Computed values

formula & space group & case & theory & result & observed \\
\hline
ordered TaSi0.5Ge0.5 & Pmmm & - & DFT (PBE) & density ρ 11.67 g/cm^3; average nearest-neighbor distance 2.628 Å; a-axis lattice constant 3.584 Å; cell length b 3.845 Å; lattice parameter c 4.777 Å; average of the 4 shortest interatomic distances from the Ta site 2.628 Å & - \\
ordered Cd0.5Zn0.5O & P3m1 & - & DFT (PBE) & density ρ 6.021 g/cm^3; average nearest-neighbor distance 2.044 Å; a-axis lattice constant 3.430 Å; lattice parameter c 5.678 Å; smallest separation between any cadmium atom and another atom 2.178 Å & - \\
CuH2 & P42/mnm & - & DFT (PBE) & density ρ 4.163 g/cm^3; average nearest-neighbor distance 1.645 Å; a-axis lattice constant 4.666 Å; lattice parameter c 2.402 Å; average of the 2 shortest interatomic distances from the H site 1.645 Å & - \\
Pd2Pt6GeSi7 & Pm & - & DFT (PBEsol) & density ρ 11.46 g/cm^3; average nearest-neighbor distance 2.429 Å; a-axis lattice constant 8.179 Å; cell length b 3.581 Å; lattice parameter c 8.196 Å; ∠(a, c) of the conventional cell 93.75 ° & - \\
La2NiP2Se & P-6m2 & - & DFT (PBEsol) & density ρ 4.476 g/cm^3; average nearest-neighbor distance 2.519 Å; a-axis lattice constant 4.425 Å; lattice parameter c 10.44 Å; average of the 2 shortest interatomic distances from the Ni site 2.094 Å & - \\
tetragonal silver iodide & - & - & PBE+D3(BJ) & density ρ 6.482 g/cm^3; average nearest-neighbor distance 2.885 Å; a-axis lattice constant 4.393 Å; lattice parameter c 6.232 Å; smallest separation between any silver atom and another atom 2.885 Å & AgI (β): density 5.67 g/cm³ (β form or βγ mixture at ordinary temperature) \\
beta-lead(II) fluoride & - & - & DFT (PBEsol) & density ρ 7.958 g/cm^3; average nearest-neighbor distance 2.552 Å; a-axis lattice constant 5.893 Å; average of the 8 shortest interatomic distances from the Pb site 2.552 Å & density 7.79 g/cm³ (fluorite, 300 K, X-ray density), a = 5.927 Å (β, fluorite type) \\
CrNbSe4 & Cmmm & - & DFT (PBEsol) & density ρ 5.966 g/cm^3; average nearest-neighbor distance 2.458 Å; a-axis lattice constant 8.465 Å; cell length b 8.610 Å; lattice parameter c 3.519 Å; average of the 3 shortest interatomic distances from the Se site 2.493 Å & - \\
Al2SiO5 & C2/c & - & DFT (PBEsol) & density ρ 3.955 g/cm^3; average nearest-neighbor distance 1.785 Å; a-axis lattice constant 9.436 Å; cell length b 4.685 Å; lattice parameter c 6.639 Å; ∠(a, c) of the conventional cell 112.0 ° & Al2SiO5 (β): density 3.25 g/cm³ \\
Sr2TiNbO6 & I4/m & - & DFT (PBE) & density ρ 5.348 g/cm^3; average nearest-neighbor distance 2.139 Å; a-axis lattice constant 5.646 Å; lattice parameter c 8.026 Å; average of the 6 shortest interatomic distances from the Nb site 2.015 Å & - \\
RbPb2O6I & Fm-3m & - & DFT (PBE) & density ρ 7.067 g/cm^3; average nearest-neighbor distance 2.205 Å; a-axis lattice constant 8.791 Å; average of the 6 shortest interatomic distances from the Rb site 2.494 Å & - \\
Zn4S2SeTe & P1 & ordered P1 structure with 50% unlike-atom pairs & DFT (PBE) & density ρ 4.760 g/cm^3; average nearest-neighbor distance 2.413 Å; a-axis lattice constant 6.985 Å; cell length b 8.067 Å; lattice parameter c 8.069 Å & - \\
Zr2GeSiO8 & I-4 & - & DFT (PBEsol) & density ρ 5.630 g/cm^3; average nearest-neighbor distance 1.790 Å; a-axis lattice constant 4.805 Å; lattice parameter c 10.51 Å; average of the 8 shortest interatomic distances from the Zr site 2.200 Å & - \\
AsNbO4 & Cmmm & - & DFT (LDA) & density ρ 5.545 g/cm^3; average nearest-neighbor distance 1.987 Å; a-axis lattice constant 6.653 Å; cell length b 6.772 Å; lattice parameter c 3.082 Å; average of the 6 shortest interatomic distances from the As site 2.079 Å & - \\
PtSSe & P-6m2 & - & PBE+D3(BJ) & density ρ 9.063 g/cm^3; average nearest-neighbor distance 2.504 Å; a-axis lattice constant 3.484 Å; lattice parameter c 10.67 Å; average of the 6 shortest interatomic distances from the Pt site 2.504 Å & - \\
Au4InAgSn6 & P3m1 & - & DFT (PBEsol) & density ρ 10.16 g/cm^3; average nearest-neighbor distance 2.814 Å; a-axis lattice constant 4.406 Å; lattice parameter c 16.75 Å; average of the 8 shortest interatomic distances from the In site 2.995 Å & - \\
L10 PdPt & - & - & DFT (PBEsol) & density ρ 17.01 g/cm^3; average nearest-neighbor distance 2.750 Å; a-axis lattice constant 2.753 Å; lattice parameter c 3.883 Å; average of the 12 shortest interatomic distances from the Pt site 2.751 Å & - \\
cadmium gallate spinel & - & +2% [110] uniaxial strain & DFT (PBE) & density ρ 6.255 g/cm^3; average nearest-neighbor distance 2.045 Å; min. Ga–1NN distance 2.023 Å; longest Ga–X distance (X = first-shell neighbor) 2.058 Å; average transverse strain -0.696 % & unstrained CdGa2O4 (spinel, Fd-3m): density 6.62 g/cm³ (X-ray density) \\
β-silicon nitride & - & - & DFT (PBEsol) & density ρ 3.176 g/cm^3; average nearest-neighbor distance 1.737 Å; a-axis lattice constant 7.628 Å; lattice parameter c 2.912 Å; smallest separation between any silicon atom and another atom 1.734 Å & density 3.2 g/cm³ (β, whisker), a = 7.609, c = 2.908 Å (diffraction) \\
NbH5 & I4/m & - & r2SCAN+D3(BJ) & density ρ 4.564 g/cm^3; average nearest-neighbor distance 1.526 Å; a-axis lattice constant 4.600 Å; lattice parameter c 3.368 Å; mean first-shell distance at the H site 1.494 Å & - \\
HfSnSi2O8 & Immm & - & DFT (PBEsol) & density ρ 6.638 g/cm^3; average nearest-neighbor distance 1.843 Å; a-axis lattice constant 5.879 Å; cell length b 6.334 Å; lattice parameter c 6.467 Å; average of the 6 shortest interatomic distances from the Hf site 2.043 Å & - \\
PbSi2Ge3 & C2221 & - & DFT (PBE) & density ρ 5.320 g/cm^3; average nearest-neighbor distance 2.485 Å; a-axis lattice constant 5.879 Å; cell length b 17.49 Å; lattice parameter c 5.844 Å & - \\
BaSnO2 & P4mm & biaxially strained by -1.5% in the (001) plane & DFT (PBE) & density ρ 6.107 g/cm^3; average nearest-neighbor distance 2.327 Å; min. Sn–1NN distance 2.229 Å; longest Sn–X distance (X = first-shell neighbor) 2.229 Å; lattice strain Δd/d0 of the (001) planes 4.053 % & - \\
calcium zirconate & Pnma & - & DFT (r2SCAN) & density ρ 4.288 g/cm^3; average nearest-neighbor distance 2.111 Å; a-axis lattice constant 5.479 Å; cell length b 9.804 Å; lattice parameter c 5.170 Å; average of the 4 shortest interatomic distances from the Ca site 2.219 Å & density 4.621 g/cm³ (perovskite type, X-ray cell volume), a = 5.761, b = 8.021, c = 5.594 Å (on the paper's own axes) \\